Fe₅Sc (space group P6/mmm) (at a pressure of 4 GPa) was studied in PBE, where its cell parameter a equals 4.782 angstrom, its length of lattice vector c equals 3.920 angstrom, its mass per unit volume equals 6.935 g/cc, its mean nearest-neighbour (NN) spacing equals 2.455 angstrom, its shortest Fe nearest-neighbour distance equals 2.391 angstrom and its longest Fe bond length in the first coordination shell equals 2.397 angstrom.

Within PET-OMAD-S (machine-learned potential), ordered InP₀.₅As₀.₅ (space group P4̄m2) is found to have a cell volume per atom of 27 A^3/atom.

Within MACE-MPA-0 (machine-learned potential), Mg2SnGeO6 (space group R3) is found to have a single-crystal elastic constant C44 of 69.01 GPa, a VRH Poisson's ratio of 0.272, an aggregate compressional wave velocity VP of 7.092 km/s, a transverse elastic wave velocity in the polycrystal of 3.968 km/s and a Debye temperature from elastic constants of 593.0 K.

NaK₂Cl₃ (space group P3̄m1) (+2.4% (0001) biaxial strain, out-of-plane dimension fixed) was studied in PBEsol, where its direction-averaged optical dielectric constant equals 2.355, its n∞ (orientational average) equals 1.534 and its refractive index difference ne − no equals 0.003.

Within PBEsol, AuLi₃Cl₄ (space group I4/mmm) (remark: doubtful: it includes the strain energy of another functional's geometry) is found to have a ΔHf of -1.3 eV per atom.

Within WC, In₂PdCuAg₄ (space group Pmm2) is found to have a DOS near EF (about ±0.2 eV) of 0.329 states/eV per atom.

Within r²SCAN+D3(BJ)-ATM, a 2D sheet of InSbTe₂Se (remark: doubtful) is found to have a valence band maximum below the vacuum level of 5.6 eV.

Within PBEsol, SiGe3 (space group P3m1) is found to have a cell volume per atom of 22 A^3/atom.

Within GLLB-SC, Cu₂CsBr₃ (space group Cmcm) (-0.5% [010] uniaxial strain) is found to have a directional harmonic mean hole mass ⟨1/mh*⟩⁻¹ of 1.575 mₑ.

TiZr₂HfSi₄ (space group Pm) (+1% [001] uniaxial strain) was studied in PBE, where its DOS near EF (about ±0.4 eV) equals 0.356 states/eV per atom, its energy relative to the unstrained structure equals 1.385 meV per atom and its uniaxial stress σ (positive in tension) equals 2.580 GPa.

SnZnCSe (space group I2₁2₁2₁) (+1.5% [010] uniaxial strain) was studied in PBE, where its cell parameter a equals 5.193 angstrom, its unit-cell parameter b equals 5.406 angstrom, its length of lattice vector c equals 11.38 angstrom, its mass per unit volume equals 5.718 g/cc, its mean nearest-neighbour (NN) spacing equals 2.237 angstrom and its shortest C nearest-neighbour distance equals 2.063 angstrom.

Within PBE, MoTaN₂ (space group P6̄m2) is found to have a ΔHf of -0.7 eV per atom.

Within LDA, Zr2Ti4NbN7 (space group R-3m) (at 12 GPa) is found to have a DOS near EF (about ±0.4 eV) of 0.363 states/eV per atom.

As measured, Co9S8 (Fm-3m) has a volume of 14.39 Å³/atom (diffraction). cobalt pentlandite (Co₉S₈) was studied in PBE, where its cell volume per atom equals 14 A^3/atom.

1T-hafnium diselenide was studied in PBE+D3(BJ), where its single-crystal elastic constant C33 equals 46.50 GPa and its single-crystal elastic constant C44 equals 14.46 GPa.

Ga₂In₂S₃Se (space group Pm) was studied in PBE, where its ΔHf equals -0.5 eV per atom.

sodalite-type magnesium oxide was studied in MACE-MPA-0 (machine-learned potential), where its E − EWZ equals 59.50 meV per atom.

TiSi2C2Sn (space group P3m1) was studied in rev-vdW-DF2, where its DOS near EF (about ±0.4 eV) equals 0.427 states/eV per atom, its spin polarization near EF equals 8.03 % and its maximum atom-resolved spin moment equals 0.234 μ_B.

Within revPBE, ordered In₀.₁₂₅Ga₀.₈₇₅P (space group P3m1) (biaxially strained by +3% in the (0001) plane) is found to have a calculated band gap Eg of 0.7 eV.

As measured, Te (P3221) has a highest zone-centre phonon of 141 cm⁻¹ (Raman at room temperature). trigonal tellurium was studied in PET-MAD-S 1.6 (machine-learned potential) (remark: without LO-TO splitting), where its highest optical phonon frequency at Γ equals 137 cm⁻¹.

Within PBEsol, Fe₂CSe (space group Pmc2₁) (cell parameters taken from Fe₂CTe) is found to have a spin polarization near EF of -47.99 % and a maximum atom-resolved spin moment of 1.271 μ_B.

Within WC, ordered Mg₀.₅Zn₀.₅O (space group P3m1) is found to have a cell volume per atom of 12 A^3/atom.

h-boron nitride (space group P6₃/mmc) (+1.6% [112̄0] uniaxial strain, lateral dimensions fixed) was studied in rev-vdW-DF2, where its conduction-band effective mass equals 0.52 mₑ.

Within revPBE, Zr₂PbBaO₆ (space group P4/mmm) (+1% (001) biaxial strain, out-of-plane dimension fixed) is found to have a calculated band gap Eg of 3.2 eV.

Within r²SCAN+D3(BJ), InSc3N4 (space group P-6m2) (+0.75% shear strain between [11-20] and [0001]) is found to have a conduction-band effective mass of 0.29 mₑ.

Experiment gives PbO (P4/nmm) a band gap of 1.94 eV (300 K, optical absorption). tetragonal lead(II) oxide was studied in HSE06, where its calculated band gap Eg equals 2.0 eV.

Cr₅La₃SiO₁₄ (space group P3) was studied in r²SCAN, where its magnetic moment equals 0.7 μB per atom.

Within PBE+D4, Al₄Cu (space group I4/mmm) is found to have a DOS near EF (about ±0.2 eV) of 0.328 states/eV per atom.

RuNiAl2 (space group P4/mmm) was studied in PBEsol, where its DOS near EF (about ±0.2 eV) equals 0.356 states/eV per atom, its mean magnitude of the group velocity on the Fermi surface equals 5.268 10⁵ m/s, its isotropically averaged Drude plasma energy equals 5.024 eV, its Drude ħω_p (ab-plane component) equals 5.248 eV, its Drude plasma frequency for light polarized along c equals 4.543 eV and its ρ0λ averaged over transport directions equals 12.07 10⁻¹⁶ Ω m².

Within r²SCAN, YCs₃Br₆ (space group Fm3̄m) (remark: doubtful) is found to have a directional harmonic mean hole mass ⟨1/mh*⟩⁻¹ of 2.673 mₑ.

nickel oxide (space group Fm3̄m) was studied in LDA (remark: not the ground state), where its magnetic moment equals 0.0 μB per atom.

ZrZn₃Cs₂F₁₂ (space group R3̄m) was studied in r²SCAN (remark: doubtful), where its length of lattice vector c equals 19.34 angstrom and its longest Zn bond length in the first coordination shell equals 2.157 angstrom.